Computed values

[RPBE] ordered Hf0.4Zr0.6O2 [R-3m], +1% biaxial strain in the (0001) plane: hole effective mass (harmonic mean over directions) = 0.718 m0
[PBEsol] K3Sb2Cl9 [P321], -3% biaxial strain in the (0001) plane: hole effective mass (harmonic mean over directions) = 0.873 m0, ΔE vs. the undeformed cell = 2.718 meV per atom, half-trace of the in-plane stress tensor (compression negative) = -0.413 GPa
[MS2] cubic CsCdCl3 [Pm-3m]: hole effective mass (harmonic mean over directions) = 0.618 m0, GH = 16.19 GPa, polycrystalline Young's modulus (Hill) = 41.95 GPa, elastic modulus C11 = 60.83 GPa, elastic modulus C12 = 20.95 GPa
[PBE] Ba3Ga3Si2VO14 [P321] (remark: doubtful): hole effective mass (harmonic mean over directions) = 2.863 m0
[PBEsol] Ta2O5 [Pmmn], +0.75% uniaxial strain along [010]: hole effective mass (harmonic mean over directions) = 2.154 m0, ΔE vs. the undeformed cell = 0.570 meV per atom, σ_uniaxial (tensile > 0) = 1.952 GPa
[revPBE] YGa5N6 [Cm]: hole effective mass (harmonic mean over directions) = 1.415 m0
[PBE] ordered CdS0.5Se0.25Te0.25 [Pm]: hole effective mass (harmonic mean over directions) = 0.195 m0
[r²SCAN] β-ZnP2 [P21/c] (remark: doubtful): hole effective mass (harmonic mean over directions) = 0.397 m0 [measured: hole mass = 4.27 m_e (along a, exciton reflectivity and transmission spectra)]
[PBEsol] GeTi2O6 [C2] (remark: doubtful): hole effective mass (harmonic mean over directions) = 2.696 m0
[PBEsol] La2ScGaO6 [P4/mmm] (remark: doubtful): hole effective mass (harmonic mean over directions) = 0.784 m0
[PBEsol] In2GaYN4 [Pm]: hole effective mass (harmonic mean over directions) = 1.908 m0, GH = 47.44 GPa, polycrystalline Young's modulus (Hill) = 127.5 GPa, isotropic Poisson ratio (VRH) = 0.344, polycrystalline longitudinal elastic wave velocity vl = 5.672 km s⁻¹
[r2SCAN+D3(BJ)] In2SbBr [Cm]: hole effective mass (harmonic mean over directions) = 0.429 m0